DFT results

At the DFT-r2SCAN level, Zr6AlSi (P-6m2) shows a calculated energy gap of 0.0 eV. At the PET-OMat-S (machine-learned potential) level, cubic HfOS (P2_13) (+3% axial strain along [001] at fixed cross-section) shows a strain energy of 8.551 meV/atom and a uniaxial stress (+ tensile, − compressive) of 5.850 GPa. According to MACE-MPA-0 (machine-learned potential), tetragonal In2SbAl2P5 (I-4m2) (remark: without LO-TO splitting) has a highest optical phonon frequency at Γ of 400 cm^-1. At the PET-OMat-S (machine-learned potential) level, monoclinic Mo4V5CrCo2 (C2/m) shows a lowest q = 0 optical phonon frequency ν_opt (minus sign if imaginary) of 75.37 cm^-1. At the HSE06+D3 level, As2Se3 (C2/m) (-1% uniaxial strain along [010]) shows a cell volume per atom of 24 Å3/atom. As measured, unstrained As2Se3 (C2/m) has a volume of 23.13 Å³/atom (diffraction). At the PET-MAD-S 1.6 (machine-learned potential) level, tetragonal NbAgGe2 (P4/nmm) (remark: without LO-TO splitting) shows a highest optical phonon frequency at Γ of 232 cm^-1. According to DFT-r2SCAN, tetragonal UNiGa5 (P4/mmm) (remark: not the ground state; doubtful) has an enthalpy of formation of -0.4 eV per atom. At the DFT (LDA) level, CdZn2STe2 (C222) (+1% biaxial strain in the (001) plane) shows a calculated energy gap of 0.0 eV. At the rev-vdW-DF2 level, monoclinic InGaAl4Se6 (Cm) (applied [010]–[001] shear of +3.38%) shows a m_e* of 0.26 m0. According to rev-vdW-DF2, 3R-GaSe (+1% [11-20] uniaxial strain) has a hole conductivity effective mass (directional harmonic mean) of 0.172 m0, a strain energy of 0.565 meV/atom and a uniaxial stress (+ tensile, − compressive) of 0.789 GPa. Experiment gives GaSe (phase not stated) a hole mass of 0.5 m_e (density-of-states, approximate value, p-type, Hall constant). At the HSE12 level, triclinic C12H10Cl2HgN2O4 (P-1) (P = 1.5 GPa) (remark: doubtful) shows a m_e* of 3.15 m0. According to DFT (LDA), rhombohedral Bi2Sn3Sb6 (R3m) has a D(E) averaged from about 0.4 eV below to about 0.4 eV above E_F of 0.384 states/eV per atom.